SbY, (001)-oriented slab, about 12 Å thick, with Lu for the outermost Y by GGA-PBEsol => computed band gap 0.0 eV
α-AlNaO2(11-20) surface, 7.2 Å film by CHGNet 0.3.0 (machine-learned potential) => surface formation energy 1.0 J m-2
CdS in P63/mmc, (11-20) surface, 11.5 Å film by r²SCAN+D3(BJ) => electron affinity χ 4.6 eV; vs measured: CdS (P63mc): electron affinity = 4.5 eV
tetragonal MgO2Zn(110) surface in P4/mmm, no. 123, 17.0 Å film by GGA-PBEsol => surface formation energy 0.9 J m-2
Mg5SSe3Te in Imm2, (100) surface, 8.6 Å film by GGA-PBE => electron affinity χ 3.4 eV
monoclinic Al4Ni3(001) surface in C2/m, no. 12, 12.4 Å film by GGA-PBEsol => workfunction 4.8 eV
trigonal O2Sn in P3_221, no. 154 by GGA-PBEsol => atomic volume 16 Å3/atom; vs measured: O2Sn (P42/mnm): volume = 11.91 Å³/atom (diffraction)
PbSnSeS in C2 by PET-OMAD-S (machine-learned potential) => atomic volume 26 Å3/atom
tetragonal Mg4P2Se in P4/mmm, no. 123, neutral Mg vacancy (V_Mg) (next to 2 P and 2 Se), 28-atom cell by GGA-PBE => average displacement of first-nearest-neighbor atoms away from the defect site 0.114 Å, maximum host-atom displacement 0.151 Å
cubic NiSi2 in Fm-3m, no. 225, Co-for-Ni substitution (Co_Ni), 1 in 8 by LDA => density of states within about 0.4 eV of the Fermi energy 0.238 states/eV per atom
AlSb in P3m1, neutral Al vacancy, under +2.25% of biaxial strain in the (0001) plane, 36-atom cell by GGA-PBE (remark: doubtful: the moment doesn't fit the electron count, so bands are partly filled on this k-mesh) => computed largest spacing between adjacent energy levels near the Fermi level 0.479 eV, computed highest occupied to lowest unoccupied eigenvalue gap 0.000 eV; vs measured: undoped AlSb (F-43m): band gap = 1.6 eV
4H-SiC in P63mc, (10-10) surface, 5.4 Å film, hydrogen-capped by GGA-PBE => E_surf with the bulk solid and H2 molecules as reference states -0.094 J m-2
rock-salt SnTe in Fm-3m, neutral Te vacancy, 32-atom cell by PBE0@PBE => computed largest spacing between adjacent energy levels near the Fermi level 0.909 eV, computed highest occupied to lowest unoccupied eigenvalue gap 0.909 eV; vs measured: undoped SnTe (NaCl type, Fm-3m): band gap = 0.18 eV (at L)
orthorhombic Ag4CsI6Rb in Amm2, no. 38 by GGA-PBEsol => average distance between Rb and its 8 nearest neighbours 3.808 Å
trigonal CdMgS2(11-20) surface in P3m1, no. 156, 8.2 Å film by GLLB-SC => computed band gap 4.6 eV
orthorhombic AgAu(010) surface in Pmmn, no. 59, 6.1 Å film by GGA-PBEsol => workfunction 4.7 eV